DFT results

compound; symmetry; case; method; remark; result; lab value
CuSnBi; F4̄3m; P = 3 GPa; PBEsol+D3(BJ); without LO-TO splitting; highest-frequency Γ mode without LO–TO splitting 137 cm⁻¹; -
InGa₃PSb₂As; Pmm2; -2% uniaxial strain parallel to [001]; SevenNet-l3i5 (machine-learned potential); -; volume 27.1 Å^3/atom; -
MoN; P6₃/mmc; (112̄0) biaxial strain, ε = +1.2%; DFT-HSE06; -; calculated energy band gap 0.00 eV; unstrained MoN (hexagonal, ordered, P63mc): band gap 0 eV (a metal, no gap)
CdZn₃S₃Se; P3m1; -; DFT-PBEsol; -; bulk elastic modulus 69 GPa; -
BaAlBSnO₆; R3; -; DFT-HSE06; -; calculated energy band gap 4.97 eV; -
Ru₂RhAg; Pmmm; -; PET-OMAD-S (machine-learned potential); -; "polycrystalline shear modulus in the Voigt-Reuss-Hill approximation 103.1 GPa; E_VRH 264.6 GPa; Poisson's ratio (Hill) 0.283; isotropic aggregate VP 5.315 km/s; polycrystalline shear wave velocity 2.925 km/s; Debye temperature from elastic wave velocities 400.6 K"; -
Cu₂GaBTe₄; I4̄; -0.5% uniaxial strain parallel to [100]; B3PW91; -; calculated minimum direct band gap 2.112 eV; -
NiV₂O₆; C2/m; -; DFT-HSE06; -; formation enthalpy -2.21 eV atom⁻¹; -
Cs₂CaMnBr₆; P3̄m1; -; PET-OMat-S (machine-learned potential); -; bulk elastic modulus 9 GPa; -
KAlSiO₄; I4̄; +3.6% biaxial strain in (110), no Poisson relaxation; DFT-r2SCAN; without LO-TO splitting; highest-frequency Γ mode without LO–TO splitting 1023 cm⁻¹; -
Cr₂Mn₃Al; P4/mmm; (001) biaxial strain, ε = +1.5%; DFT (LDA); -; "density of states within about 0.2 eV of the Fermi energy 0.736 states/eV per atom; energy difference ΔE with respect to the unstrained lattice 7.878 meV/atom; half-trace of the in-plane stress tensor (compression negative) 7.868 GPa"; -
bcc K; -; (001) biaxial strain, ε = +1%; DFT-PBEsol; -; volume 71.3 Å^3/atom; unstrained K (Im-3m): volume 72.23 Å³/atom (78 K, diffraction)
Ca₂Mg₂AsS₂Cl; Imm2; -; DFT-PBEsol; -; harmonic average of the effective mass of holes over crystal directions 0.529 m_0; -
AlZr₂Sn; I4/mmm; -; DFT-r2SCAN; -; volume 20.6 Å^3/atom; -
spinel MgV₂O₄; Fd3̄m; (001) biaxial strain, ε = +1%; DFT-PBEsol; not the ground state; magnetic moment per atom 0.55 μB/atom; -
Ga5N3As2; R3m; +1% biaxial strain in the (10-10) plane; DFT-HSE06; -; volume 15.7 Å^3/atom; -